Computed values

AsP5, Te_{P} (site 2 of 5) in a sheet, substituted fraction x = 1/25; TASK; calculated largest eigenvalue gap in the neighborhood of the Fermi level: 0.922 eV; calculated occupied-unoccupied gap: 0.000 eV
monoclinic NiO4W; HSEsol (remark: not the ground state); calculated largest eigenvalue gap in the neighborhood of the Fermi level: 3.345 eV; calculated occupied-unoccupied gap: 3.345 eV; largest on-site spin moment: 1.739 μB; vs experiment: optical gap 3.0 eV (from a Tauc plot that assumes an indirect gap, at room temperature, by optical absorption, on a platelet of compacted powder), ordered moment 2.25 μB (for Ni, by neutron diffraction, on a single crystal)
monoclinic wolframite NbO4Sc; revPBE0; calculated largest eigenvalue gap in the neighborhood of the Fermi level: 5.985 eV; calculated occupied-unoccupied gap: 5.985 eV; vs experiment: band gap 4.8 eV (monoclinic wolframite-type, powder, UV-vis diffuse reflectance)
baddeleyite-type NOTa, Cr_{Ta}, substituted fraction x = 1/8; DSH (remark: doubtful); calculated largest eigenvalue gap in the neighborhood of the Fermi level: 2.342 eV; vs experiment: undoped NOTa (P21/c): band gap 2.5 eV
BrCl2Rb [R-3m, No. 166]; DD-r²SCANH; calculated largest eigenvalue gap in the neighborhood of the Fermi level: 5.086 eV; calculated occupied-unoccupied gap: 5.086 eV
CaMnO6Si2 [C2/c, No. 15]; PBE0 (remark: not the ground state); calculated largest eigenvalue gap in the neighborhood of the Fermi level: 5.153 eV; calculated occupied-unoccupied gap: 5.153 eV; largest on-site spin moment: 4.408 μB
Cu2HgO4 [I41/amd, No. 141], neutral V_{Hg}, 28-site supercell; DFT (r2SCAN); calculated largest eigenvalue gap in the neighborhood of the Fermi level: 0.263 eV; calculated occupied-unoccupied gap: 0.000 eV
Br2Cl2Hf [P2/c, No. 13]; r²SCAN+D3(BJ); calculated largest eigenvalue gap in the neighborhood of the Fermi level: 3.742 eV; calculated occupied-unoccupied gap: 3.742 eV